DFT results

Mn₃Au [P6₃/mmc], double counting: fixed, kelvin: 600 | PBEsol+DMFT at 600 K with a fixed double counting, paramagnetic | paramagnetic DMFT band gap 0.0 eV | largest persistent on-site moment along one axis in the paramagnetic DMFT solution 3.70 μ_B | highest DMFT-calculated instantaneous local moment along the quantization axis 3.83 μ_B
Ca₄Mg₃CdAs₄I₄ [P3̄m1], light: 450, lifetime: 1, gap: HSE06, bands: semilocal | a photovoltaic cell's simulation (drift-diffusion, with HSE06's gap and AMSET on r2SCAN's bands) | power conversion efficiency under 450 nm laser illumination 29.2 % | open-circuit voltage (V_OC) at a laser wavelength of 450 nm 1.55 V | J_sc/P_in (450 nm laser) 298 mA/W | FF under 450 nm laser irradiation 63 %
ScRe₂C₂ [P3̄m1], (0001)-oriented surface | r2SCAN meta-GGA | WF 3.19 eV
Mg₅Mo₂O₈ [P3̄] | r2SCAN+U | magnetization M 0.00 Bohr magnetons per atom
Sr₂MnN₃ [Cmcm] | HSE06 hybrid DFT | calculated energy gap 0.85 eV
RbTiCdAs₂ [I4̄m2] | r2SCAN meta-GGA | E_form -0.62 eV/atom
LiBa₃RuNb₄O₁₅ [Pmc2₁], (101)-oriented surface | r2SCAN meta-GGA (remark: perhaps lowered by a distortion) | surface energy γ 1.08 J/m²
TiMoCo₂Ge₂ [I4̄2d], (102)-oriented surface, spin polarisation off | r2SCAN+rVV10 | surface energy γ 2.86 J/m²
SrLaMnFeO₆ [R3] | r2SCAN+U | site magnetic moment (max.) 3.91 μ_B | μ_0M_s 0.80 T | lowest energy among non-FM spin configurations, referenced to FM 6 meV per magnetic atom
Sc2CrMoN5 [P63/mmc] | r2SCAN meta-GGA | magnetization M 0.07 Bohr magnetons per atom
Y₂Cu₂MgS₅ [Cmc2₁] | r2SCAN+rVV10 | magnetization M 0.00 Bohr magnetons per atom
InTiN₂ [P4/nmm] | r2SCAN meta-GGA | E_form -0.70 eV/atom
MgTiNb₂ [P4/nmm] | r2SCAN meta-GGA | mass per unit volume 5.67 g/cm^3 | energy relative to competing phases 40 meV/atom | atomization energy per atom 4.78 eV/atom | density of states at the Fermi energy 0.97 per eV per atom
La2GeS [P4/mmm] | r2SCAN+rVV10 | bulk modulus 70 GPa
W₂RhZn [Cmme] | r2SCAN meta-GGA | E_form -0.18 eV/atom
Cu2Zn3O4 [P-3m1] | r2SCAN meta-GGA | mass per unit volume 5.80 g/cm^3 | energy relative to competing phases 71 meV/atom | atomization energy per atom 3.81 eV/atom
Zn₃FeO₄ [Cm] | r2SCAN+U | calculated smallest direct gap 0.19 eV
Cr₂Ge₃O₁₀ [Cm] | r2SCAN+rVV10 | energy relative to competing phases 26 meV/atom | atomization energy per atom 5.22 eV/atom
Zn₂HfO₄ [Pnnm] | r2SCAN meta-GGA | magnetization M 0.00 Bohr magnetons per atom
In₂RuO₆ [R3̄m] | r2SCAN meta-GGA | cell volume per atom 11.9 Å³ per atom
TiMnAuP [Amm2] | r2SCAN+rVV10 | magnetization M 0.00 Bohr magnetons per atom
Lu₄O₅ [I4/m] | r2SCAN meta-GGA | E_form -3.28 eV/atom
Sc3AlN [Pm-3m] | SCAN | E_form -1.20 eV/atom
TmFePd₆ [Fm3̄m] | r2SCAN meta-GGA | cell volume per atom 15.5 Å³ per atom
YNiNbO5 [P-1] | r2SCAN+U | magnetization M 0.00 Bohr magnetons per atom
ZrTiWS₇ [P1] | r2SCAN+rVV10 | mass per unit volume 4.57 g/cm^3 | density of states at the Fermi energy 0.05 per eV per atom
CoAgSnGe₂ [P4̄2₁m] | r2SCAN meta-GGA | mass per unit volume 8.21 g/cm^3 | energy relative to competing phases 200 meV/atom | atomization energy per atom 3.57 eV/atom | density of states at the Fermi energy 0.39 per eV per atom
TbInSiO₅ [P2₁/c] | r2SCAN meta-GGA (remark: 4f levels left out) | calculated energy gap 3.58 eV
KGd₂Cl₄ [C2/m] | r2SCAN meta-GGA | magnetization M 0.00 Bohr magnetons per atom
MgTi₂O₄ [R3m] | r2SCAN meta-GGA | E_form -3.10 eV/atom
CuPdO₂ [P2/m] | r2SCAN+U | cell volume per atom 11.7 Å³ per atom
BiInO₃ [Pbam] | r2SCAN meta-GGA | cell volume per atom 14.3 Å³ per atom [measured: BiInO3 (Pna21): volume = 13.99 Å³/atom (diffraction)]